Computed values

formula  space group  system  method  remark  result  expt.
Ga5InN4As2  #156  -  PET-MAD-S 1.6 (machine-learned potential)  -  enthalpy of formation -0.3 eV per atom  -
rock-salt RbBr  -  -  GGA-PBE  -  mh* (harmonic average over directions) 1.553 m_e  -
K2BiNbO6  #25  -  GGA-PBEsol  doubtful  mean density of states in a window of roughly ±0.2 eV centred on EF 0.147 states/eV per atom  -
VHI  P63/mmc  -  PET-OMat-S (machine-learned potential)  -  C44 9.30 GPa; Poisson's ratio from the Hill-averaged bulk and shear moduli 0.389  -
GeSi5N8  #166  (0001) biaxial strain, ε = -3%  GGA-PBEsol  -  softest optical mode frequency at q = 0 (negative if unstable) 232.3 cm⁻¹; average high-frequency dielectric constant 5.402; orientationally averaged refractive index in the long-wavelength limit 2.324; optical birefringence (extraordinary minus ordinary) 0.080  -
Ga4Al2P5As  Pmm2  at 1 GPa  GGA-PBE  -  calculated Eg (direct) 1.625 eV  -
ScCu3Se3  #148  -  PBE0  -  calculated band gap 2.4 eV  -
GaAlP2  #156  -  GGA-PBEsol  -  V/N 20 A^3/atom  -
Mg3ZnO4  Pm-3m  +1% biaxial strain in the (001) plane  GGA-PBE  -  V/N 10 A^3/atom  -
Al4C2Ge  #160  at 8 GPa  GGA-PBEsol  -  mean density of states in a window of roughly ±0.2 eV centred on EF 0.358 states/eV per atom  -
IrSb3  #204  -2.4% uniaxial deformation along [111], cell otherwise fixed  GGA-PBEsol  without LO-TO splitting  highest-frequency Γ mode without LO–TO splitting 225 cm⁻¹  -
BaCd2CSe  #156  (0001) biaxial strain, ε = +2%  PBE0  -  calculated band gap 1.2 eV  -
beta-quartz GeO2  -  -  r2SCAN+D3(BJ)  -  V/N 16 A^3/atom  GeO2 (P42/mnm): volume 9.26 Å³/atom (diffraction)
Ba2TiRuO6  #225  -  RPBE  -  net magnetic moment μ 0.2 Bohr magnetons per atom  -
AuAg2Pb2  #41  constrained to the AuAg2In2 lattice  GGA-PBEsol  doubtful  mean density of states in a window of roughly ±0.2 eV centred on EF 0.325 states/eV per atom  -
YNi5  #191  -  RPBE  doubtful: it includes the strain energy of another functional's geometry  enthalpy of formation -0.3 eV per atom  formation enthalpy -204.6 kJ/mol, or -0.3534 eV/atom (298 K, experimental value quoted from Pasturel et al.)
rutile SnO2  -  -  GW (G₀W₀@PBE)  -  calculated Eg (direct) 2.472 eV  band gap 3.5 eV (n-type electrode)
Sr2ZrSnO6  #123  -  SevenNet-l3i5 (machine-learned potential)  -  enthalpy of formation -2.7 eV per atom  -
BaSr2Sb2  Cmc21  -  PET-OMat-S (machine-learned potential)  -  B0 24 GPa  -
Co3Fe  #221  -  WC  -  mean density of states in a window of roughly ±0.2 eV centred on EF 1.009 states/eV per atom; Fermi-surface average of vF 3.208 10⁵ m/s; spin polarization around the Fermi energy -65.97 %; maximum spin magnetic moment on a single atom 2.568 μB  -
GeSi2C2Sn  #44  -  PBEsol+D3(BJ)  doubtful: it includes the strain energy of another functional's geometry  enthalpy of formation 0.3 eV per atom  -
Ba2AlSbO6  #123  -  GGA-PBE  -  crystallographic density Dx 6.455 g/cc; mean NN distance 2.157 Å; unit-cell parameter a 4.039 Å; lattice parameter c 8.192 Å; mean Sb-site bond distance (CN = 6) 2.010 Å  -
rock-salt NbC  #225  -  GGA-PBE  -  V/N 11 A^3/atom  volume 11.16 Å³/atom (diffraction)
LiSrGaP2  #119  under uniaxial strain of +1% in the [110] direction  GGA-PBEsol  without LO-TO splitting  highest-frequency Γ mode without LO–TO splitting 446 cm⁻¹  -
Sc2GaAlO6  Cm  -  GGA-PBE  -  conduction-band effective mass 0.53 m_e  -
SnGeSi2O8  #6  at 5 GPa  revPBE+D3(BJ)  -  conduction-band effective mass 0.33 m_e  -
ZrTa2C3  Immm  -  PET-MAD-S 1.6 (machine-learned potential)  -  V/N 12 A^3/atom  -
EuOs2B2  #70  -  PBE+U  -  unit-cell parameter a 6.570 Å; b lattice parameter 9.274 Å; lattice parameter c 10.12 Å  -
Rb2AgPO4  #11  at 3 GPa  PBE0@PBE  -  calculated band gap 5.0 eV  -
rock-salt SnAs  -  strained +1.2% in shear between [110] and [001]  GGA-PBE  -  Fermi-surface average of vF 13.89 10⁵ m/s  -
K3SbS4  I-43m  -  r²SCAN  -  enthalpy of formation -1.1 eV per atom  -
Y2O2Te  #139  -  HSE  -  calculated band gap 1.7 eV  -